| Formula | Space group | Case | Method | Average volume per atom [Å³/atom] | lab value |
|---|---|---|---|---|---|
| SSe3Sn2Zn2 | #160 | - | DFT-LDA | 25.9 | - |
| MgTi5 | #187 | 15 GPa | r2SCAN meta-GGA | 15.9 | - |
| zincblende beryllium selenide | #216 | 20 GPa | PET-OMAD-S (machine-learned potential) | 14.1 | - |
| GaHS | #187 | - | HISS | 11.7 | - |
| CMgNiRh2 | #123 | - | rev-vdW-DF2 | 12.4 | - |
| ordered Sn0.4Si0.1Ge0.5 | #44 | -1% (010) biaxial strain | DFT-LDA | 25.4 | - |
| cinnabar-type mercuric telluride | - | - | PBEsol+D3(BJ) | 28.0 | HgTe (F-43m): volume = 34.01 Å³/atom (diffraction) |
| Cl6Cs2GeMg | #225 | - | WC | 27.4 | - |
| AgF6GaSn | #149 | - | AM05 | 15.2 | - |
| chalcopyrite beryllium silicon nitride | - | -1% (110) biaxial strain | PET-MAD-S 1.6 (machine-learned potential) | 8.2 | unstrained BeSiN2 (Pna21): volume = 8.36 Å³/atom (diffraction) |
| BiK3O9Ta2 | #164 | +2.25% (0001) biaxial strain | MACE-MPA-0 (machine-learned potential) | 14.3 | - |
| Mg5Y | #65 | - | PET-OMAD-S (machine-learned potential) | 23.9 | - |
| HgMgSeTe3Zn2 | #6 | - | r2SCAN+D4+SOC | 29.4 | - |
| Cu4RhTi | #216 | - | SCAN | 12.4 | - |
| BaCuSiZn | #160 | - | r2SCAN+SOC | 22.2 | - |
| Ga4Sb2SnTe | #121 | - | HSE06 hybrid DFT | 29.5 | - |